Computed values

crystal & space group & system & method & remark & result & observed \\
\hline
HInO₂ & No. 31 & - & DFT (PBEsol) & - & compression modulus 137 GPa & - \\
bct tin & No. 139 & - & RPBE & - & elastic tensor component C13 34.42 GPa; elastic tensor component C33 33.48 GPa; elastic tensor component C44 12.24 GPa; direction-averaged Drude plasma frequency 10.45 eV; ab-plane unscreened plasma frequency 10.57 eV; Drude plasma frequency for light polarized along c 10.23 eV & - \\
hexagonal lithium phosphide & - & - & DFT (PBEsol) & without LO-TO splitting & highest Γ-point phonon frequency 489 1/cm & - \\
A15 V3Au & Pm-3n & - & r2SCAN meta-GGA & - & calculated density 10.25 g/cm³; mean nearest-neighbour (NN) spacing 2.491 Å; unit-cell parameter a 4.840 Å; average nearest-neighbor distance at the 12-coordinate Au site 2.706 Å & a = 4.88 Å (A15) \\
Li2CuAs & P63/mmc & - & rSCAN & doubtful: it includes the strain energy of another functional's geometry & formation energy -0.58 eV atom⁻¹ & - \\
ScInN₂ & No. 166 & - & MACE-MPA-0 (machine-learned potential) & - & elastic tensor component C44 77.36 GPa; Hill-averaged Poisson ratio 0.252; longitudinal wave velocity of the polycrystalline aggregate 6.652 km s⁻¹; transverse elastic wave velocity in the polycrystal 3.829 km s⁻¹; Debye characteristic temperature from elastic data 550.3 K & - \\
InAl₂SbAs₂ & No. 119 & - & PET-OMat-S+D3(BJ) (machine-learned potential) & doubtful & directionally averaged lattice thermal conductivity κ_L at room temperature 20.08 W m-1 K-1; κ_ph(300 K) perpendicular to the c axis 22.05 W m-1 K-1; lattice thermal conductivity in the c direction at room temperature 16.12 W m-1 K-1; isotopically pure lattice thermal conductivity κ_pure at room temperature, averaged over x, y and z 20.20 W m-1 K-1 & - \\
α-gallium nitride & - & - & DFT (PBEsol) & without LO-TO splitting & highest Γ-point phonon frequency 680 1/cm & highest zone-centre phonon = 692 cm⁻¹ (300 K, inelastic x-ray scattering) \\
L12 scandium trialuminide & No. 221 & (111) biaxial strain, ε = +2.4% & r2SCAN meta-GGA & - & basal-plane resistivity scaling figure of merit (ρ_0λ) 12.99 10⁻¹⁶ Ω m²; out-of-plane (c-axis) ρλ product 13.33 10⁻¹⁶ Ω m²; strain energy 12.53 meV per atom; mean in-plane stress σ_∥ (positive = tensile) 4.741 GPa & - \\
boron nitride & No. 216 & - & r2SCAN meta-GGA & - & average electron effective mass 0.38 mₑ & - \\
V₃Co & No. 223 & keeping the V₃Ir lattice & LDA (VWN) & doubtful & density of states N(E) averaged over approximately E_F ± 0.2 eV 0.856 states/eV per atom & - \\
Al₂PAs & No. 115 & - & DFT (PBEsol) & - & Debye characteristic temperature from elastic data 443.7 K & - \\
Li₃Au & No. 225 & +3% strain along [001], no Poisson relaxation & r2SCAN meta-GGA & - & uniaxial stress σ (positive in tension) 1.111 GPa & - \\
SrGaSiH & No. 156 & - & DFT (PBEsol) & doubtful: the gap is so narrow that the bands may be inverted & average electron effective mass 0.29 mₑ & - \\
half-Heusler HfPtGe & F-43m & -1% biaxial strain in the (110) plane & DFT (PBEsol) & - & longitudinal wave velocity of the polycrystalline aggregate 4.471 km s⁻¹; transverse elastic wave velocity in the polycrystal 2.259 km s⁻¹; Debye characteristic temperature from elastic data 283.4 K & - \\
delafossite CuAlO2 & R-3m & - & DFT (PBEsol) & doubtful & lattice thermal conductivity in the c direction at room temperature 69.85 W m-1 K-1 & thermal conductivity = 3.5 W/(m K) (delafossite, 298 K) \\
Li2ZrN2 & P-3m1 & - & LAK & - & calculated lowest direct band-gap energy E_dir 2.997 eV & - \\
ScCu₂Si₂ & No. 139 & - & PET-OMAD-S (machine-learned potential) & - & elastic tensor component C44 66.38 GPa; Hill-averaged Poisson ratio 0.288; longitudinal wave velocity of the polycrystalline aggregate 6.190 km s⁻¹; transverse elastic wave velocity in the polycrystal 3.378 km s⁻¹; Debye characteristic temperature from elastic data 462.5 K & - \\
tin arsenide & No. 107 & keeping the SnP lattice & DFT (PBE) & - & basal-plane resistivity scaling figure of merit (ρ_0λ) 9.143 10⁻¹⁶ Ω m²; out-of-plane (c-axis) ρλ product 47.53 10⁻¹⁶ Ω m² & - \\
δ-AuSn & - & - & DFT (PBEsol) & without LO-TO splitting & highest Γ-point phonon frequency 162 1/cm & - \\
chalcopyrite lithium indium telluride & - & - & PET-OMAD-S (machine-learned potential) & - & compression modulus 27 GPa & - \\
L11 PtCu & - & at 15 GPa & DFT (PBEsol) & - & volumetric strain -5.509 % & - \\
orthorhombic calcium bromide & - & - & PBE0@PBE & - & calculated VBM–CBM gap 6.76 eV & - \\
rock-salt ZnO & Fm-3m & - & DFT (PBEsol) & - & compression modulus 187 GPa & bulk modulus = 191 GPa (powder, 300 K, X-ray P-V-T Birch-Murnaghan fit) \\